Simulation summary

Formula, Space group, System, Functional, Remark, Maximum zone-center phonon frequency (no LO-TO splitting) [cm⁻¹], lab value
Hg4SiGe3, Pmm2, -, PET-MAD-S 1.6 (machine-learned potential), without LO-TO splitting, 381, -
As4Al2NSb5, "Pm, No. 6", -, MACE-MPA-0 (machine-learned potential), doubtful: it relaxed to a cell whose proportions differ from the given one's by over 8%; without LO-TO splitting, 329, -
Y2TaNbSi2, P-4m2, -, DFT-PBEsol, without LO-TO splitting, 319, -
KIrS2, "P-3m1, No. 164", -, DFT (LDA), without LO-TO splitting, 352, -
YGa3, "Pm-3m, No. 221", -2% biaxial strain in the (001) plane, DFT (r2SCAN), without LO-TO splitting, 228, -
Na3Ba3As2Bi, "P-62m, No. 189", -, MACE-MPA-0+D3(BJ) (machine-learned potential), without LO-TO splitting, 174, -
Sm2ZnSi, "P4/mmm, No. 123", -, SevenNet-0 (machine-learned potential), without LO-TO splitting, 180, -
GeTe3, "P4/mmm, No. 123", -, DFT-PBEsol, without LO-TO splitting, 163, -
C28H22O2S4, "P21/c, No. 14", -, HSE06+D3(BJ), doubtful: the cell isn't fully relaxed; without LO-TO splitting, 3268, -
TaSiSe2, "P63/mmc, No. 194", -, DFT-PBEsol, without LO-TO splitting, 286, -
Ga6AlN2As5, "Cm, No. 8", -, PET-OMat-S (machine-learned potential), without LO-TO splitting, 631, -
Au3AgSn4, "R3, No. 146", -, SevenNet-l3i5 (machine-learned potential), without LO-TO splitting, 110, -
CuBi3O6, "P2/m, No. 10", -, MACE-MPA-0 (machine-learned potential), without LO-TO splitting, 525, -
TaTi3O8, "R-3, No. 148", -, MACE-MPA-0 (machine-learned potential), without LO-TO splitting, 682, -
Al3HfRh8, P3m1, -, MACE-MPA-0 (machine-learned potential), without LO-TO splitting, 344, -
Co5Pd, P-3m1, -, DFT-PBEsol, without LO-TO splitting, 281, -
HgBeP, "P63/mmc, No. 194", -, MACE-MPA-0 (machine-learned potential), without LO-TO splitting, 475, -
NaAlSiTe4, I-4, -, SevenNet-l3i5 (machine-learned potential), without LO-TO splitting, 379, -
V2CS, P63/mmc, -, hybrid DFT (HSE06), without LO-TO splitting, 705, -
Ga4Al3N7, "R3m, No. 160", -, PET-OMAD-S (machine-learned potential), without LO-TO splitting, 755, -
Sr2In2Se5, "Ima2, No. 46", -, SevenNet-0 (machine-learned potential), without LO-TO splitting, 203, -
PtZn7Cd, "Fmm2, No. 42", -, MACE-MPA-0 (machine-learned potential), without LO-TO splitting, 162, -
C12H30I4N2, "C2/m, No. 12", at 6 GPa, DFT (r2SCAN), without LO-TO splitting, 3217, C12H30I4N2 (C2/m) at ambient pressure: highest zone-centre phonon 3011 cm⁻¹ (ATR infrared)
Nb2Fe7, "Fmmm, No. 69", -, PET-OMat-S (machine-learned potential), without LO-TO splitting, 379, -
Cu9Zn2Ge, "P4/mmm, No. 123", -, DFT-PBEsol, without LO-TO splitting, 241, -
La4In2O, "I4/mmm, No. 139", -, MACE-MPA-0 (machine-learned potential), without LO-TO splitting, 254, -
matlockite-type BaFBr, -, -, DFT-PBEsol, without LO-TO splitting, 264, -
Si4Ge3Sn, "Pmm2, No. 25", +4.5% biaxial strain in the (010) plane, SevenNet-l3i5 (machine-learned potential), without LO-TO splitting, 329, -
Ag3NbS2Se2, "Cmm2, No. 35", -, PET-OMat-S (machine-learned potential), without LO-TO splitting, 379, -
Lu4SnSiS2, I-4m2, -, DFT (r2SCAN), without LO-TO splitting, 304, -
AgCu, "P4/mmm, No. 123", -, DFT-PBEsol, without LO-TO splitting, 216, -
NiAl3, "Pmmm, No. 47", -0.8% biaxial strain in the (001) plane, DFT (r2SCAN), without LO-TO splitting, 389, -